DFT results

## CoBr2 (space group P-3m1)
r2SCAN0 results
theoretical minimum direct energy gap: 5.02 eV
measured: CoBr2 (P-3m1): band gap 3.0 eV (film, 1 layer, scanning tunnelling spectroscopy)

## A15 Nb3Pb (space group Pm-3n)
SCAN results
volume per atom: 19.0 Å^3/atom
measured: volume 18.96 Å³/atom (diffraction)

## samarium chromite (space group #62)
SCAN results
remark: in its own antiferromagnetic order; 4f moments left out
magnetic moment: 0.00 Bohr magnetons per atom

## lithium molybdate (space group #148)
vdW-DF3-opt2 results
theoretical minimum direct energy gap: 4.37 eV